r2SCAN+D3(BJ) predicts that K₃Br₂Cl (Cmcm, orthorhombic) has a theoretical min. direct gap of 5.156 eV.

hybrid DFT (HSE06) predicts that Zn₂Si₂PAs₃ (C2, monoclinic) has a theoretical min. direct gap of 1.821 eV.

HISS predicts that CdInGaSe₂Te₂ (C2, monoclinic) (at 1 GPa) has a theoretical min. direct gap of 2.128 eV.

MS2 gives HgGaAlS3Se (P1) (-3% biaxial strain in the (010) plane, other dimensions held) a theoretical min. direct gap of 2.071 eV.

GFN1-xTB (tight binding) gives 3C-silicon carbide (+3% biaxial strain parallel to (111)) a theoretical min. direct gap of 3.616 eV. In the lab, unstrained SiC (cubic, F-43m) shows a smallest direct gap of 6.0 eV (300 K).

GW (G0W0 from r2SCAN) predicts that ordered Ga₀.₆Al₀.₄As (Imm2, orthorhombic) has a theoretical min. direct gap of 2.038 eV. Measurements on Ga0.6Al0.4As (alloy, F-43m) find a band gap of 1.92 eV (film, 296 K, band-edge photoluminescence peak energy, composition by AES).

AK13 gives Ge₂Sn₄Se₅Te (P3m1, trigonal) a theoretical min. direct gap of 0.852 eV.

hybrid DFT (HSE06) predicts that RbCaH2F (P4/mmm) (+1.6% uniaxial strain along [100], other dimensions held) has a theoretical min. direct gap of 4.253 eV.

SOGGA11-X gives AgIn₂SbS₂ (I-4m2, tetragonal) a theoretical min. direct gap of 1.772 eV.

rMS-RPBEl predicts that α-boron (R-3m, rhombohedral) (-0.75% [11-20] uniaxial strain) has a theoretical min. direct gap of 1.843 eV. As measured, B (amorphous) has a smallest direct gap of 1.38 eV (film, from spectral dependence of imaginary permittivity, optical constants).

DD-RSH-CAM gives cubic boron phosphide (-3.6% biaxial strain parallel to (111)) a theoretical min. direct gap of 3.730 eV. Experiment gives BP (F-43m) a smallest direct gap of 4.25 eV (film, photo- and electroreflectance).

DFT (r2SCAN) predicts that ordered Sc₀.₅In₀.₅N (I4₁/amd, tetragonal) has a theoretical min. direct gap of 2.147 eV.

DFT (r2SCAN) predicts that tetragonal calcium tungstate (at 3 GPa) has a theoretical min. direct gap of 4.583 eV.

HSEsol predicts that Sc3GaAlN5 (R3m) (+3% uniaxial strain along [0001], other dimensions held) has a theoretical min. direct gap of 3.409 eV.

DFT (LDA) predicts that Al₂Te₅ (Cmc2₁, orthorhombic) (-1% biaxial strain parallel to (001)) has a theoretical min. direct gap of 1.130 eV.

hybrid DFT (HSE06) gives ZnSnPAs (R3m, rhombohedral) a theoretical min. direct gap of 0.553 eV and a hole eff. mass (directional harmonic avg.) of 0.160 mₑ.

HISS predicts that Li₂HgBr₄ (I-42m, tetragonal) (at 0.5 GPa) has a theoretical min. direct gap of 4.060 eV.

HSE06+D3(BJ) predicts that GaBNAs (P-6m2, hexagonal) has a theoretical min. direct gap of 0.620 eV.

TASK predicts that hafnium diselenide (R-3m, rhombohedral) has a theoretical min. direct gap of 2.357 eV. Experimentally, HfSe2 (1T, P-3m1) has a smallest direct gap of 2.02 eV (reflectivity).

hybrid DFT (HSE06) predicts that La2HfZrN2O4 (C2) has a theoretical min. direct gap of 3.817 eV.

DFT (PBEsol) gives YHf₂NbO₈ (I-4, tetragonal) (at the lattice parameters of ScHf₂NbO₈) a theoretical min. direct gap of 3.522 eV.

DD-PBE0+SOC predicts that Sr2PbO4 (P21/m) (at 4 GPa) has a theoretical min. direct gap of 4.069 eV. As measured, Sr2PbO4 (Pbam) has an optical gap of 1.75 eV (roughly, at room temperature, by diffuse reflectance, on a powder).

DFT (r2SCAN) gives CaGeAs₂ (I-42d, tetragonal) a theoretical min. direct gap of 1.253 eV.

DD-RSH-CAM gives Sn₂PtSe₆ (P-31m, trigonal) (+0.75% biaxial strain parallel to (0001)) a theoretical min. direct gap of 1.702 eV.

hybrid DFT (HSE06) predicts that silver carbonate (P2₁/m, monoclinic) (at 10 GPa) has a theoretical min. direct gap of 2.840 eV.

DFT (LDA) predicts that oxygen (Cmme, orthorhombic) has a theoretical min. direct gap of 0.924 eV.

LC-ωPBE predicts that Y₂ZrO₅ (Cmc2₁, orthorhombic) (at the lattice parameters of Bi₂ZrO₅) has a theoretical min. direct gap of 9.993 eV.

vdW-DF3-opt1 predicts that rubidium dibromoiodide (P6₃/mmc, hexagonal) has a theoretical min. direct gap of 1.773 eV.

hybrid DFT (HSE06) gives KBiZr2O6 (P4mm) a theoretical min. direct gap of 4.558 eV.

HSEsol gives B2NP (P-4m2) (+2.4% biaxial strain in the (110) plane, other dimensions held) a theoretical min. direct gap of 2.115 eV.

mBEEF predicts that AgHSe (Aem2, orthorhombic) has a theoretical min. direct gap of 1.954 eV.

evGW@r2SCAN gives zinc-blende CdS (F-43m) (+1.5% shear strain between [110] and [001]) a theoretical min. direct gap of 2.456 eV. Experiment gives unstrained CdS (zincblende, F-43m) a band gap of 2.4 eV (300 K, direct).